{"compound": "wurtzite InP", "space_group": "P63mc, no. 186", "method": "r2SCAN", "hole conductivity effective mass (directional harmonic mean) [m_e]": 0.208, "VRH shear modulus G [GPa]": 34.25, "Hill-averaged Young's modulus [GPa]": 87.94, "elastic stiffness c11 [GPa]": 117.2, "elastic stiffness c12 [GPa]": 48.82, "experimental value": "InP (F-43m): shear modulus = 33 GPa, Young's modulus = 86 GPa; InP (P63mc): hole mass = 0.25 m_e (nanostructure, in the basal plane, magneto-photoluminescence up to 29 T)"}
{"compound": "ZrSiC2", "space_group": "P63mc", "system": "-2.4% biaxial strain in the (0001) plane", "method": "PBEsol", "hole conductivity effective mass (directional harmonic mean) [m_e]": 0.587, "strain-induced change in total energy [meV per atom]": 17.03, "average in-plane normal stress (+ tensile, − compressive) [GPa]": -8.770}
{"compound": "Na2CoSnO4", "space_group": "C2/m, no. 12", "system": "+2% biaxial (001) strain at constant perpendicular cell length", "method": "r2SCAN+rVV10", "remark": "doubtful", "hole conductivity effective mass (directional harmonic mean) [m_e]": 7.412}
{"compound": "InScO3", "space_group": "C2/m, no. 12", "method": "PBE", "hole conductivity effective mass (directional harmonic mean) [m_e]": 2.674}
{"compound": "ZrSnC2", "space_group": "P-4m2", "method": "PBE+SOC", "hole conductivity effective mass (directional harmonic mean) [m_e]": 0.564}
{"compound": "PbTiO3", "space_group": "Pm-3m, no. 221", "method": "PBE", "hole conductivity effective mass (directional harmonic mean) [m_e]": 0.446}
{"compound": "ordered In0.25Ga0.75P0.5As0.5", "space_group": "Pmm2, no. 25", "system": "+1% (001) biaxial strain", "method": "PBEsol", "hole conductivity effective mass (directional harmonic mean) [m_e]": 0.105, "strain-induced change in total energy [meV per atom]": 1.453, "average in-plane normal stress (+ tensile, − compressive) [GPa]": 1.085}
{"compound": "PbGe3Se4", "space_group": "Pm, no. 6", "method": "LDA", "hole conductivity effective mass (directional harmonic mean) [m_e]": 0.421}
{"compound": "HfWO5", "space_group": "Pmc21", "method": "LAK", "remark": "doubtful", "hole conductivity effective mass (directional harmonic mean) [m_e]": 5.091}
{"compound": "LiGaSTe", "space_group": "R3m, no. 160", "method": "revPBE+D3(BJ)", "hole conductivity effective mass (directional harmonic mean) [m_e]": 0.336}
{"compound": "ordered BiBr0.5I0.5Cl2", "system": "ultrathin sheet, in-plane strain: +1%, biaxial", "method": "GLLB-SC", "hole conductivity effective mass (directional harmonic mean) [m_e]": 3.931}
{"compound": "ordered AlP0.25As0.75", "space_group": "Amm2, no. 38", "method": "r2SCAN", "hole conductivity effective mass (directional harmonic mean) [m_e]": 0.286, "VRH shear modulus G [GPa]": 46.62, "Hill-averaged Young's modulus [GPa]": 117.0, "ν (Hill average)": 0.254, "theoretical Vickers hardness (Hv, empirical model) [GPa]": 7.040}